DFT results

compound	space group	theory	result	observed
RbLiCdTe2	I-4m2, no. 119	DFT-HSE06	calculated least direct gap 2.28 eV; calculated band gap with spin-orbit coupling 2.05 eV; calculated least direct gap with spin-orbit coupling 2.05 eV	-
Sr2CaSnS4	P2/m, no. 10	DFT-HSE06	calculated least direct gap 2.65 eV; calculated band gap with spin-orbit coupling 2.45 eV; calculated least direct gap with spin-orbit coupling 2.62 eV	-
β-GaS	P63/mmc, no. 194	DFT-HSE06	calculated least direct gap 2.71 eV; calculated band gap with spin-orbit coupling 2.40 eV	smallest direct gap = 3.05 eV, band gap = 2.53 eV
Ra2ThS4	Pbam, no. 55	DFT-HSE06	calculated least direct gap 3.47 eV; calculated band gap with spin-orbit coupling 3.44 eV; calculated least direct gap with spin-orbit coupling 3.44 eV	-
ordered Sr0.5Ca0.5AgCl3	R3, no. 146	DFT-HSE06	calculated least direct gap 4.07 eV; calculated band gap with spin-orbit coupling 4.04 eV	-
ZnS2O6Cl2	P-3, no. 147	DFT-HSE06	calculated least direct gap 6.29 eV; calculated band gap with spin-orbit coupling 6.14 eV	-
Y2(SeO3)3	P63/m, no. 176	DFT-HSE06	calculated least direct gap 6.35 eV; calculated band gap with spin-orbit coupling 6.21 eV	-
BaAlSi5O2N7	P1	DFT-HSE06	calculated least direct gap 5.73 eV; calculated band gap with spin-orbit coupling 5.27 eV	-
Rb3LiPtO4	C2/c	DFT-HSE06	calculated least direct gap 1.53 eV	-
CuPO3F·2H2O	P21/c, no. 14	DFT-HSE06	calculated least direct gap 4.37 eV	-
Gd2Ni2O5	P4/mmm, no. 123	DFT-HSE06	calculated least direct gap 2.63 eV	-
BaMgIrO6	P312, no. 149	DFT-HSE06	calculated least direct gap 1.27 eV	-